Simulation summary

Task: estimate the HSE result for Sr<sub>4</sub>PBiO [I4mm].
Answer: elastic tensor component C<sub>33</sub> 78.38 GPa, elastic tensor component C<sub>44</sub> 26.90 GPa, Poisson's ratio (Hill) 0.224, aggregate compressional wave velocity V<sub>P</sub> 4.104 km/s, aggregate shear-wave velocity V<sub>S</sub> 2.449 km/s and θ<sub>D</sub>^el 261.6 K

Q: What does PET-MAD-S 1.6+D3(BJ) (machine-learned potential) give for Al<sub>7</sub>As<sub>3</sub>Sb<sub>4</sub> [R3m]?
A: The G<sub>VRH</sub> is 32.86 GPa, the E<sub>VRH</sub> is 83.07 GPa, the elastic tensor component C<sub>11</sub> is 106.4 GPa, the elastic tensor component C<sub>12</sub> is 37.35 GPa, the elastic tensor component C<sub>13</sub> is 29.90 GPa and the elastic tensor component C<sub>33</sub> is 121.6 GPa.

Q: What does r2SCAN+D3(BJ) give for Lu<sub>3</sub>InS<sub>6</sub> [R3] (keeping the Y<sub>3</sub>InS<sub>6</sub> lattice)?
A: The calculated energy band gap is 2.15 eV.

Q: What does PET-OMAD-S+D3(BJ) (machine-learned potential) give for delafossite YCuO<sub>2</sub> [R-3m] (biaxial ε<sub>∥</sub> = +0.8%, (0001) plane)?
A: The directionally averaged lattice thermal conductivity κ<sub>L</sub> at 300 K is 15.54 W m-1 K-1, the lattice thermal conductivity κ<sub>⊥</sub> (normal to c) at 300 K is 14.68 W m-1 K-1, the κ<sub>ph</sub> ∥ c at 300 K is 17.26 W m-1 K-1 and the isotropic average of the lattice thermal conductivity tensor at 300 K in the absence of isotopic disorder is 15.68 W m-1 K-1.

Q: What does AM05 give for CdHg<sub>2</sub>Se<sub>3</sub> [Cmc2<sub>1</sub>]?
A: The calculated energy band gap is 0.00 eV.

Task: estimate the GGA-PBEsol result for α-cristobalite SiO<sub>2</sub> [P4<sub>1</sub>2<sub>1</sub>2] (+2% axial strain in the [001] direction).
Answer: average volume per atom 15.2 Å3/atom
As measured, unstrained SiO2 (P41212) has a volume of 14.27 Å³/atom (diffraction).

Q: What does GGA-PBEsol give for CaRhP [I41md]?
A: The ΔH<sub>f</sub> is -1.02 eV atom⁻¹.

Q: What does r2SCAN+SOC give for TaRu5Si4 [P4/mmm]?
A: The average volume per atom is 13.0 Å3/atom.